Calculated properties

PBE predicts that Cs3Cu4Se4 (100) (P2/m, no. 10) has a vacuum work function of 2.04 eV.
r2SCAN predicts that Mg3Au (P63/mmc, no. 194) has a formation energy from the elements of -0.41 eV atom⁻¹.
PBE gives BaPtSi3 (I4mm) a volume per atom of 19.9 Å3/atom.
r2SCAN+rVV10 predicts that alpha-ThC2 (C2/c, no. 15) has a formation energy from the elements of -0.40 eV atom⁻¹. Measurements on it find a formation enthalpy of -117.2 kJ/mol, or -0.4049 eV/atom (monoclinic, 298 K).
HSE (33% exact exchange) defect energies in mass action gives SnS grown in a hydrogen ambient (10^−4 bar, 700 °C, anion share 1) with Na at a doping level of 10^19.95 cm⁻³ and given a post-growth anneal at 350 °C (remark: hydrogen from H2 or its compound with the anion, whichever gives it the lower chemical potential) a decimal logarithm of the hole number density per cubic centimetre of 20.01 and a supersaturation Δμ of -0.112 eV.
r2SCAN predicts that YPt3Ge (P4mm) has a net magnetic moment μ of 0.00 Bohr magnetons per atom.
PBE predicts that Lu2Os (I4/mmm) has a ρ_calc of 12.76 g/cc, a decomposition energy (negative if stable) of 26 meV/atom, a cohesive energy of 5.86 eV atom⁻¹ and a total DOS at the Fermi energy of 0.41 per eV per atom.
PBEsol predicts that Si host + 2 C + 1 Ge + 1 H − 1 Si (q = −1, config. 991058) has a net change in energy since the start of -0.55 eV.
r2SCAN predicts that WS2, doped with 10^20.7 cm⁻³ Nb, grown at 1100 °C with anion share 0.7 (remark: in holes, at the solubility limit) has a log10 of the doping limit in cm⁻³ of 20.81.
r2SCAN predicts that GaO(OH) (Cmc21, no. 36) has a formation energy from the elements of -1.71 eV atom⁻¹. Measurements on GaO(OH) (Pnma) find a formation enthalpy of -705.1 kJ/mol (powder, from solubility measurements and heat-capacity entropy).
r2SCAN gives a solid solution of 25 mol% WS2 in MoS2, Ta-doped at a level of 10^18.5 cm⁻³, grown under hydrogen (10^−4 bar, 1100 °C, anion share 0.6) and thermally annealed at 675 °C (remark: hydrogen from H2 or its compound with the anion, whichever gives it the lower chemical potential; an upper limit) a log10 of the compensating charge density in cm⁻³ of 12.
r2SCAN gives Ca2RhSi3 (P6/mmm, no. 191) a volume per atom of 20.5 Å3/atom.
PBEsol predicts that Al knocked out of InSb at −2% strain has a relaxation volume Ω_rel of the pair of -22.7 Å3.
r2SCAN gives Ta8Nb2Hg4C5 (R-3m, no. 166) a net magnetic moment μ of 0.00 Bohr magnetons per atom.
PBE gives Rh2BeH2 (103) (I4/mmm, no. 139) a γ_surf of 1.17 J/m².
r2SCAN+rVV10 predicts that Nb4Hg2C3 (0001) (P-3m1, no. 164) has a vacuum work function of 4.55 eV.